With PET-MAD-S 1.6 (machine-learned potential), we obtain for Pt10SeS7 (P1) a cell volume per atom of 17.1 Å³/atom.

With HSE, we obtain for Mn2As2O7 (C2/m) (remark: not the ground state) a cell volume per atom of 12.7 Å³/atom. In the lab, it shows a volume of 12.57 Å³/atom (295 K, diffraction).

Calculations on orthorhombic AgInSe2 with GGA-PBEsol yield a cell volume per atom of 27.3 Å³/atom. In the lab, AgInSe2 (I-42d) shows a volume of 27.27 Å³/atom (diffraction).

Calculations on Sr3LiIn2 (P2/m) with MACE-MPA-0 (machine-learned potential) yield a cell volume per atom of 34.7 Å³/atom.

With MACE-MPA-0 (machine-learned potential), we obtain for MgCu2SiS4 (Pmn21) a cell volume per atom of 19.1 Å³/atom. In the lab, it shows a volume of 18.83 Å³/atom (293 K, diffraction).

Calculations on CaYS2 (C2/m) with PET-OMat-S (machine-learned potential) yield a cell volume per atom of 22.0 Å³/atom.

Calculations on Nb3B2 (P4/mbm) with PET-OMat-S (machine-learned potential) yield a cell volume per atom of 12.9 Å³/atom.

With PET-OMat-S (machine-learned potential), we obtain for ZrZnGa2 (P4/mmm) a cell volume per atom of 16.9 Å³/atom.

Calculations on CaAuSb (P63mc) with r²SCAN yield a cell volume per atom of 25.3 Å³/atom. As measured, CaAuSb (P63/mmc) has a volume of 23.85 Å³/atom (diffraction).

With MACE-MPA-0 (machine-learned potential), we obtain for Ni4Zn (I4/m) a cell volume per atom of 11.3 Å³/atom.

With GGA-PBEsol, we obtain for Ni2AlSi3 (C2221) a cell volume per atom of 12.9 Å³/atom.

With SevenNet-l3i5 (machine-learned potential), we obtain for Pt12Co2Ni (I4/m) a cell volume per atom of 14.9 Å³/atom.